Calculated properties

| Crystal | Space group | Functional | Magnetic moment [μB per atom] | experiment |
|---|---|---|---|---|
| Ag3Cl2F6Tl | C2/m, monoclinic | DFT-r2SCAN | 0.0 | - |
| CaSbCl6 | C2/m | r²SCAN+rVV10 | 0.0 | - |
| Ca3Ni8Pt | R-3m, rhombohedral | DFT-r2SCAN | 0.3 | - |
| Mn2NbO12V3 | P1, triclinic | r²SCAN+U | 0.0 | - |
| Ca2RuAl3 | R-3m | DFT-r2SCAN | 0.1 | - |
| Bi2CaMnO6 | R3, rhombohedral | r²SCAN+U | 0.0 | - |
| mcconnellite (cuprous chromite) | - | r²SCAN+U | 0.0 | - |
| Ag2GeMn2S6 | C2/m, monoclinic | DFT-r2SCAN | 0.0 | - |
| Co2GaRhSc4 | R-3m, rhombohedral | DFT-r2SCAN | 0.0 | - |
| Ba2CuO6Pu | I4/m, tetragonal | r²SCAN+U | 0.0 | - |
| Ag4Mg5Sc | P4/mmm, tetragonal | DFT-r2SCAN | 0.1 | - |
| HfTi2Zn | P4/mmm, tetragonal | DFT-r2SCAN | 0.0 | - |
| FeBr2 (iron(II) bromide) | C2/m, monoclinic | r²SCAN+U+rVV10 | 0.0 | FeBr2 (P-3m1): saturation moment per atom 1.416 μB (in a saturating field, 4.2 K, magnetization above the metamagnetic transition at 3.15 T) |
| F9K3MgV2 | P-3m1, trigonal | r²SCAN+U | 0.0 | - |
| BiEu2Na3Sb2Sr | Amm2, orthorhombic | r²SCAN+rVV10 | 0.0 | - |
| Co2Hf3 | C2/m, monoclinic | DFT-r2SCAN | 0.1 | - |